BEEF-vdW predicts that Cr2GeC MAX phase (space group P63/mmc) has a bulk modulus of 170 GPa. Experimentally, it has a bulk modulus of 169 GPa (powder, synchrotron XRD in a diamond anvil cell to 48 GPa).
GGA-PBE predicts that Ba2CuTeO6 (space group C2/m, #12) (remark: it relaxed far from the starting structure) has a volume of 15.1 Å³ per atom. Measurements on Ba2CuTeO6 (I4/m) find a volume of 13.50 Å³/atom (diffraction).
HSE predicts that L12 ScAl3 (space group Pm-3m) has an energy of formation of -0.49 eV per atom. In the lab, it shows a formation enthalpy of -174 kJ/mol (L12 ordered cubic, 300 K).
GGA-PBEsol gives cubic LaTi$_2$Al$_{20}$ (space group Fd-3m) a lattice constant a of 14.642 Å. Experimentally, it has a = 14.771 Å (298 K, diffraction).
optB86b-vdW predicts that cubic Li$_2$O (space group Fm-3m) has a lattice constant a of 4.604 Å. As measured, it has a = 4.619 Å (antifluorite).
revTPSS gives geikielite (MgTiO$_3$) (space group R-3) a lattice constant a of 5.074 Å and a lattice constant c of 13.904 Å. Experiment gives it a = 5.054, c = 13.898 Å (ilmenite, ceramic, hexagonal setting, X-ray diffraction).
AFQMC, under hydrostatic pressure predicts that alpha-SnSe (space group Pnma) (on the r2SCAN+rVV10 structure) (remark: in a supercell of 16 atoms, carried to the infinite crystal by the RPA) has a bulk modulus of 36 GPa. When it is measured, the bulk modulus is 31 GPa (isothermal).
vdW-DF2 predicts that A15 Cr$_3$Ir (remark: in its own antiferromagnetic order) has a net moment of 0.00 μB per atom.
r2SCAN+D4 gives C15 LuRh2 (space group Fd-3m) an energy of formation of -0.77 eV per atom.
HSE06+D3 gives honeycomb Na$_2$IrO$_3$ an energy of formation of -1.30 eV per atom.
PBE0 predicts that monoclinic TaCl$_5$ (space group C2/m) has a volume of 35.5 Å³ per atom. Measurements on TaCl5 (C2/m) find a volume of 26.38 Å³/atom (193 K, diffraction).
BLYP gives orthorhombic Fe$_3$Al$_2$Si$_4$ (space group Cmcm) a net moment of 0.00 μB per atom.
r2SCAN+D3 gives zinc-blende ZnS (space group F-43m) an isotropic shear modulus of 35.8 GPa, an isotropic Young's modulus of 93.7 GPa, an isotropic Poisson's ratio of 0.308, an elastic constant C11 of 110 GPa, an elastic constant C12 of 67.2 GPa and an elastic constant C13 of 67.2 GPa. In experiments on it, the shear modulus is 31.2 GPa (β), the Young's modulus is 74.5 GPa (Cleartran), the Poisson's ratio is 0.29 (sphalerite, CVD material), the C11 is 107.9 GPa (cubic, single crystal, 298 K) and the C12 is 65 GPa (sphalerite, single crystal, 298 K).
optB86b-vdW gives MoI2 (space group Cmce) a spin moment of Mo of 0.00 μB.
SCAN predicts that hemimorphite (Zn$_4$Si$_2$O$_7$(OH)$_2$·H$_2$O) has an energy of formation of -1.88 eV per atom. Experiment gives Zn4Si2O7(OH)2·H2O (Imm2) a formation enthalpy of -3865 kJ/mol for Zn4Si2H4O10 (298.15 K, melt solution calorimetry).
r²SCAN gives SnNb2O6 (space group C2/c) a cohesive energy of 6.25 eV per atom.